Band gap: calculated and measured

La3WO6Cl3 (P63/m)
- calculated, r²SCAN+rVV10: 3.58 eV
- calculated, DD-r²SCANH with spin-orbit coupling: 5.36 eV
- calculated, r²SCAN: 3.60 eV
- calculated, HSE06: 4.56 eV
- measured: 3.84 eV (optical gap, powder, diffuse reflectance)

ZrTe3 (P21/m)
- calculated, HSE06: 0.00 eV
- calculated, r²SCAN+SOC: 0.00 eV
- calculated, LDA: 0.00 eV
- calculated, r²SCAN: 0.00 eV
- calculated, r²SCAN+rVV10: 0.00 eV
- measured: 0 eV (monoclinic, a metal, no gap)

KLuS2 (R-3m)
- calculated, HSE06: 3.31 eV
- calculated, LDA: 1.90 eV
- calculated, GGA-PBE: 2.35 eV
- calculated, GGA-PBEsol: 2.10 eV
- calculated, PBE0: 4.13 eV
- measured: 4.03 eV (optical gap, at room temperature, by photoluminescence excitation, on Eu-doped single-crystalline platelets)

silver subfluoride (Ag2F)
- calculated, r²SCAN: 0.00 eV
- calculated, GGA-PBE: 0.00 eV
- calculated, HSE06: 0.00 eV
- calculated, LDA: 0.00 eV
- calculated, GGA-PBEsol: 0.00 eV
- measured: 0 eV (a metal, no gap)